Computed values

Compound & Symmetry & Functional & Remark & Result & measured \\
\hline
monoclinic Ag3F14Hf2 & C2/m & r2SCAN meta-GGA & - & crystallographic density Dx 5.51 g/cc; cohesive energy per atom 4.51 eV atom⁻¹ & - \\
orthorhombic BaLiMg & Imma & r2SCAN meta-GGA & - & magnetic moment 0.00 Bohr magnetons per atom & - \\
monoclinic B10Gd3Re2 & P2/m & DFT (PBE) & - & crystallographic density Dx 9.61 g/cc; energy relative to competing phases 73 meV atom⁻¹; cohesive energy per atom 6.45 eV atom⁻¹; density of states at the Fermi level 0.22 per eV per atom & - \\
triclinic AsBr5F3Sb & P1 & r2SCAN+D4 & - & formation energy from the elements -1.15 eV atom⁻¹ & - \\
L12 FePt3 & Pm-3m & r2SCAN meta-GGA & - & crystallographic density Dx 18.17 g/cc & density = 18.42 g/cm³ (isoferroplatinum, calculated from X-ray cell) \\
trigonal AlAsBeTe & P3m1 & HSE06 hybrid DFT & - & calculated band gap Eg 2.47 eV & - \\
rhombohedral LuNaO2 & R-3m & r2SCAN meta-GGA & - & crystallographic density Dx 7.31 g/cc; energy relative to competing phases -141 meV atom⁻¹; cohesive energy per atom 5.83 eV atom⁻¹ & - \\
tetragonal AgErF4 & P4/mmm & HSE06 hybrid DFT & 4f levels left out & calculated band gap Eg 4.74 eV & - \\
Cs2KLaF6 & Fm-3m & DFT (PBE) & - & crystallographic density Dx 3.85 g/cc; energy relative to competing phases -4 meV atom⁻¹; cohesive energy per atom 4.64 eV atom⁻¹ & - \\
cubic BeCl2 & I213 & r2SCAN0 & - & volume 26.5 Å³ per atom & BeCl2 (Ibam): volume = 22.58 Å³/atom (diffraction) \\
cubic AsIrTh & F-43m & DFT (PBE) & - & magnetic moment 0.00 Bohr magnetons per atom & - \\
monoclinic As2S2Se & C2 & r2SCAN+rVV10 & - & crystallographic density Dx 3.92 g/cc; energy relative to competing phases 11 meV atom⁻¹; cohesive energy per atom 3.15 eV atom⁻¹ & - \\
tetragonal ordered Be3As0.5P1.5 & P42/nmc & diffusion Monte Carlo on cohesion (with LDA's fixed nodes) & - & diffusion Monte Carlo cohesive energy 3.57 eV atom⁻¹ & - \\
ScFe2Co3 & P4/mmm & r2SCAN meta-GGA & - & crystallographic density Dx 7.26 g/cc; energy relative to competing phases 49 meV atom⁻¹; cohesive energy per atom 4.79 eV atom⁻¹; density of states at the Fermi level 0.17 per eV per atom & - \\
orthorhombic Co2ReSi2V & Imm2 & r2SCAN meta-GGA & - & crystallographic density Dx 9.93 g/cc; energy relative to competing phases 36 meV atom⁻¹; cohesive energy per atom 5.60 eV atom⁻¹; density of states at the Fermi level 0.53 per eV per atom & - \\
CrTiO4 & I41md & r2SCAN+U & - & maximum magnetic moment on an individual atom 1.84 μB; magnetisation μ0M 0.39 T; absolute DOS spin polarization at EF 100 %; energetic preference for ferromagnetism over the lowest-lying alternative ordering 23.8 meV per magnetic atom & - \\
orthorhombic AsMn4RbSe3 & Amm2 & r2SCAN+rVV10 & - & volume 27.4 Å³ per atom & - \\
monoclinic CdCl2OPb & P21/m & r2SCAN meta-GGA & - & volume 24.7 Å³ per atom & - \\
MnH2 & P41212 & r2SCAN meta-GGA & - & magnetic moment 0.00 Bohr magnetons per atom & - \\
Cs2TiS5 & P21 & r2SCAN+rVV10 & - & magnetic moment 0.00 Bohr magnetons per atom & - \\
triclinic F8ISb & P-1 & HSE06 hybrid DFT & - & calculated band gap Eg 3.90 eV & - \\
cubic CeP & Fm-3m & DFT (PBE) & - & volume 24.5 Å³ per atom & volume = 25.63 Å³/atom (diffraction) \\
tetragonal CoO2 & I-42d & r2SCAN+U+rVV10 & - & formation energy from the elements -0.55 eV atom⁻¹ & - \\
hexagonal AgIn3Zr5 & P63/mcm & r2SCAN meta-GGA & - & crystallographic density Dx 7.64 g/cc; energy relative to competing phases 30 meV atom⁻¹; cohesive energy per atom 4.59 eV atom⁻¹; density of states at the Fermi level 0.93 per eV per atom & - \\
orthorhombic Be2LiN5P2 & Cmc21 & r2SCAN meta-GGA & - & magnetic moment 0.00 Bohr magnetons per atom & - \\
triclinic Ba2Mo5O10 & P-1 & r2SCAN+U & - & formation energy from the elements -2.23 eV atom⁻¹ & - \\
orthorhombic CsRbTe & Pnma & r2SCAN meta-GGA & - & volume 50.6 Å³ per atom & - \\
orthorhombic GeNV3 & Cmcm & r2SCAN meta-GGA & - & crystallographic density Dx 6.78 g/cc; energy relative to competing phases 15 meV atom⁻¹; cohesive energy per atom 5.34 eV atom⁻¹; density of states at the Fermi level 0.73 per eV per atom & - \\
monoclinic Be2H7La & Cm & HSE06 hybrid DFT & - & calculated band gap Eg 3.19 eV & - \\
tetragonal N6Ta2Ti3 & I-4m2 & r2SCAN meta-GGA & - & volume 10.0 Å³ per atom & - \\
monoclinic CsNaO6Ru2 & C2/m & r2SCAN+rVV10 & - & magnetic moment 0.00 Bohr magnetons per atom & - \\
triclinic P4RuSi4 & P1 & r2SCAN+rVV10 & - & volume 16.7 Å³ per atom & - \\